{"formula": "alpha-lead(II) orthovanadate", "lab value": "a = 9.348 Å (diffraction, on the paper's own axes)", "xc": "PBEsol", "lattice constant a [Å]": 9.354, "lattice constant b [Å]": 6.236, "lattice constant c [Å]": 7.438, "density [g/cm³]": 7.314, "mean distance to the nearest neighbour [Å]": 1.879, "β of the conventional cell [°]": 117.0}
{"formula": "TaVO4", "sg": "Cmmm", "xc": "PBE", "lattice constant a [Å]": 6.617, "lattice constant b [Å]": 6.742, "lattice constant c [Å]": 3.035, "density [g/cm³]": 7.255, "mean distance to the nearest neighbour [Å]": 2.003, "shortest distance from Ta to its first shell of neighbours [Å]": 1.996}